Computed values

Q: What does RPBE+D3 give for InAlSb2 (P-4m2) (-2.25% biaxial strain in the (001) plane) (remark: without LO-TO splitting)?
A: The highest optical phonon frequency at Γ is 318 1/cm.

Task: estimate the GGA-PBEsol result for ordered GaP0.5As0.5 (Cm) (+1.2% (010) biaxial strain).
Answer: a-axis lattice constant 13.34 Å, b lattice parameter 3.892 Å, lattice parameter c 11.26 Å, calculated density 4.642 g/cm³, mean nearest-neighbour distance 2.375 Å and min. P–1NN distance 2.350 Å

Task: estimate the LDA (VWN) result for MoReSe4 (P-6m2).
Answer: DOS near EF (about ±0.2 eV) 0.613 states/eV per atom

Q: What does r²SCAN give for Zn4GeSi3P8 (P-4)?
A: The calculated bandgap is 1.51 eV.

Task: estimate the GFN1-xTB (tight binding) result for ordered In0.5Ga0.5N (Pmc2_1) (-1.5% uniaxial strain parallel to [010]) (remark: without LO-TO splitting).
Answer: highest optical phonon frequency at Γ 462 1/cm

Task: estimate the GFN1-xTB (tight binding) result for NaAg4I5 (C2/m).
Answer: calculated Eg (direct) 2.142 eV

Q: What does DFT-LDA give for ZnGeO2 (P4mm)?
A: The calculated bandgap is 1.58 eV.

Q: What does GGA-PBEsol give for BaCuF2Cl2 (R-3m)?
A: The formation energy is -1.70 eV per atom.

Q: What does r²SCAN give for digallium pentatelluride (Ga2Te5) (I4/m)?
A: The formation energy is -0.30 eV per atom.

Task: estimate the PBE+U result for MnO2 (P42nm) (+1% uniaxial strain along [110]).
Answer: hole effective mass mh* harmonically averaged over directions 1.694 m0 and largest on-site spin moment 2.812 Bohr magnetons
Experiment gives unstrained MnO2 (rutile, P42/mnm) an ordered moment of 2.34 μB (for Mn, neutron scattering).

Q: What does PET-MAD-S 1.6 (machine-learned potential) give for a 2D sheet of SSeSn?
A: The min. optical phonon freq. at Γ (imag. as negative) is 68.00 1/cm.

Task: estimate the GGA-PBEsol result for a 2D sheet of BiS3Sb (remark: doubtful).
Answer: hole effective mass mh* harmonically averaged over directions 1.452 m0